First-principles data

formula & symmetry & system & theory & remark & result & measured \\
\hline
tetragonal Pt$_2$Ni & I4/mmm & - & DFT-r2SCAN & - & formation energy -0.12 eV/atom & - \\
rhombohedral ZnCo$_4$Zr$_3$ & R-3m & - & r2SCAN+rVV10 & - & net magnetic moment 0.29 μB/atom & - \\
B11 TiAg & - & - & LAK & doubtful & mean Fermi velocity 3.000 10⁵ m/s & - \\
monoclinic Sn$_2$Au$_2$Ba & P2$_1$/m & - & DFT-r2SCAN & - & lowest optical phonon at the zone centre (negative if imaginary) 25.08 cm⁻¹ & - \\
vacancy-ordered double perovskite RuK$_2$Br$_6$ & - & - & DFT-r2SCAN & - & net magnetic moment 0.22 μB/atom & - \\
tetragonal AgIrBa$_2$C & P4/mmm & - & DFT-r2SCAN & - & formation energy -0.25 eV/atom & - \\
Ta2CrMn2Fe & C2/m & - & PET-OMat-S (machine-learned potential) & - & shear modulus (Hill average) 68.37 GPa; Young's modulus (Hill average) 184.7 GPa; Poisson's ratio (Hill average) 0.351; longitudinal speed of sound in a polycrystal 4.950 km/s; transverse speed of sound in a polycrystal 2.374 km/s; elastic Debye temperature 336.1 K & - \\
rhombohedral CdB$_2$PbO$_6$ & R-3 & - & DFT-PBEsol & - & hole mass (harmonic mean over directions) 1.496 m_e; shear modulus (Hill average) 49.44 GPa; Young's modulus (Hill average) 131.3 GPa; elastic constant C11 242.6 GPa; elastic constant C12 113.4 GPa & - \\
trigonal ZnCdMg$_2$O$_4$ & P3m1 & - & PBEsol+D3(BJ) & - & mean electron effective mass 0.22 m_e & - \\
Nb2O5 & Pmmn & - & DFT-r2SCAN & doubtful: two programs disagree under PBEsol & mean distance to the nearest neighbour 1.855 Å & - \\
rhombohedral BeK$_2$Rb$_2$As$_2$ & R-3m & - & LDA+SOC & - & mean electron effective mass 0.25 m_e & - \\
hexagonal Al$_9$Cu$_2$Sr & P6/mmm & - & DFT-HSE06 & - & lowest optical phonon at the zone centre (negative if imaginary) -76.10 cm⁻¹ & - \\
TaRh2 & Cmcm & -3.6% biaxial strain in the (010) plane, other dimensions held & DFT-PBEsol & - & lowest optical phonon at the zone centre (negative if imaginary) 110.5 cm⁻¹ & - \\
triclinic CdZnBe$_4$Se$_6$ & P1 & - & rSCAN & doubtful: it includes the strain energy of another functional's geometry & formation energy -0.86 eV/atom & - \\
MgCN2 & R-3m & -1% biaxial strain in the (11-20) plane & optB86b-vdW & - & energy relative to the unstrained cell 2.175 meV/atom; mean in-plane stress, positive in tension -3.039 GPa & - \\
monoclinic HgCdSe$_2$ & Cm & +1.5% biaxial strain parallel to (001) & N12 & - & volume 29.4 Å³/atom & - \\
tetragonal KScF$_4$ & P4/mmm & - & SevenNet-0 (machine-learned potential) & - & lowest optical phonon at the zone centre (negative if imaginary) 122.3 cm⁻¹ & - \\
orthorhombic Li$_2$SiSe$_3$ & Imm2 & - & SevenNet-l3i5 (machine-learned potential) & - & volume 23.4 Å³/atom & - \\
monoclinic BiYK$_2$Te$_4$ & P2/m & - & AM05 & - & hole mass (harmonic mean over directions) 0.533 m_e & - \\
orthorhombic Al$_2$BN$_2$P & Imm2 & - & PET-OMat-S (machine-learned potential) & without LO-TO splitting & highest zone-center phonon frequency 766 cm-1 & - \\
Mg2CdZn3Te6 & P3m1 & - & optB86b-vdW & - & hole mass (harmonic mean over directions) 0.317 m_e & - \\
tetragonal ZnMgO$_2$ & P4/mmm & uniaxially strained by -3% along [110] & optB88-vdW & - & energy relative to the unstrained cell 6.921 meV/atom; uniaxial stress, positive in tension -7.823 GPa & - \\
La3Te2S & P-3m1 & at 4 GPa & HISS & - & computed band gap 0.00 eV & - \\
SnSi7 & R3m & -3% biaxial strain in the (0001) plane & revM06 & - & computed band gap 1.07 eV & - \\
NiAu2CuSn2 & Immm & - & DFT-HSE06 & - & lowest optical phonon at the zone centre (negative if imaginary) 47.26 cm⁻¹ & - \\
rhombohedral SnGe$_2$C & R3m & +1% biaxial strain parallel to (0001) & DFT-r2SCAN & - & strain normal to the (0001) plane -0.306 % & - \\
orthorhombic Ti$_2$MoHfN$_4$ & Pmmm & - & BLYP & - & density of states within about 0.2 eV of the Fermi level 0.474 states/eV per atom & - \\
tetragonal ZnNaK$_2$F$_6$ & I4/m & - & PET-MAD-S 1.6 (machine-learned potential) & doubtful & bulk modulus 49 GPa & - \\
cubic In$_4$Cu & Pm-3m & - & DFT-PBEsol & - & volume 25.4 Å³/atom & - \\
beta-tellurium trioxide & - & - & DFT-HSE06 & - & computed band gap 2.87 eV & band gap 3.25 eV (VF3-type rhombohedral (phase I, beta-TeO3), powder) \\
tetragonal MoWNbTa & I4/mmm & - & DFT-HSE06 & - & bulk modulus 250 GPa & - \\
orthorhombic Ru$_4$Sr$_2$Si$_2$AsP & Amm2 & uniaxially strained by -2% along [010] & mBEEF & - & density of states within about 0.2 eV of the Fermi level 0.454 states/eV per atom; energy relative to the unstrained cell 6.078 meV/atom; uniaxial stress, positive in tension -5.050 GPa & - \\